DFT results

Formula	Space group	System	Functional	Remark	Result	experiment
ordered Hf0.5Ti0.5O2	C2/m	+1.2% biaxial strain in the (001) plane	MACE-MPA-0 (machine-learned potential)	-	energy relative to the unstrained cell 2.700 meV/atom; mean in-plane stress, positive in tension 2.753 GPa	-
ordered Ge0.5Si2.5N4	I-4	at 8 GPa	PBEsol	-	static dielectric constant 9.9	-
CsCl-type AuY	-	-	MACE-MPA-0 (machine-learned potential)	-	shear modulus (Hill average) 32.96 GPa; Young's modulus (Hill average) 87.29 GPa; elastic constant C11 126.5 GPa; elastic constant C12 60.77 GPa; elastic constant C44 33.04 GPa; Poisson's ratio (Hill average) 0.324	-
LiOs2AgO6	R32	-	PET-OMat-S (machine-learned potential)	-	elastic constant C44 88.02 GPa; Poisson's ratio (Hill average) 0.323; longitudinal speed of sound in a polycrystal 5.515 km/s; transverse speed of sound in a polycrystal 2.821 km/s; elastic Debye temperature 422.9 K	-
B2 NiTi	-	-	LDA	-	bulk modulus 199 GPa	bulk modulus 140 GPa (B2)
TaWS2Se2	P3m1	-	revTPSS	-	calculated band gap 0.00 eV	-
cubic Na3SbSe4	I-43m	-	PBE	doubtful	mean electronic relative permittivity 6.048; long-wavelength refractive index (mean over directions) 2.459	-
LiPd2Sn	Fm-3m	-	r2SCAN	-	volume 15.7 Å³/atom	volume 15.36 Å³/atom (diffraction)